Calculated properties

DFT (PBEsol) run on Sn2Pt2S7Te in #8, [001]–[010] shear strain: +3.6% finished: calculated band gap = 0.4 eV
r2SCAN meta-GGA run on ZrNiCuSi2 in I-4m2, -2.4% uniaxial strain along [100] finished: lowest zone-center optical phonon frequency (negative if imaginary) = 167.1 cm⁻¹
HSE06+D3(BJ) run on In2GaTeSe2 in #156 finished: calculated band gap = 0.8 eV
BEEF-vdW run on Al4PAs3 in #12 finished: volume = 18 Å³ per atom
HSE06+D3(BJ) run on Ga3SeS2 in #2 (remark: doubtful) finished: average electron effective mass = 0.44 m_e
DFT (PBEsol) run on CaPtGa in #194 (remark: without LO-TO splitting) finished: highest optical phonon frequency at Γ = 218 cm⁻¹
PET-OMAD-S (machine-learned potential) run on CuGeAsTe in #160 finished: c44 = 21.24 GPa, νH = 0.375, polycrystalline P-wave velocity = 3.789 km/s, transverse acoustic velocity vT in polycrystalline form = 1.694 km/s, θD from elastic constants = 196.3 K
HISS run on Zr2CN in #59, at the lattice parameters of Nb2CN finished: near-Fermi-level density of states (DOS, window half-width ≈ 0.2 eV) = 0.140 states/eV per atom
evGW@r2SCAN run on Al3GaO4 in #1, uniaxial [001] strain of +2.4%, laterally clamped finished: calculated minimum vertical band gap = 5.021 eV
r2SCAN meta-GGA run on Mg3BN3 in #123, uniaxial strain ∥ [001]: +2% finished: lowest zone-center optical phonon frequency (negative if imaginary) = 153.4 cm⁻¹
PET-MAD-S 1.6+D3(BJ) (machine-learned potential) run on Al5C3N in #186, +1% isotropic strain within the (0001) plane finished: volume = 11 Å³ per atom; vs observed: unstrained Al5C3N (P63mc): volume = 11.22 Å³/atom (diffraction)
PET-OMAD-S (machine-learned potential) run on CaMgZnAl in F-43m, at 1.5 GPa (remark: without LO-TO splitting) finished: highest optical phonon frequency at Γ = 267 cm⁻¹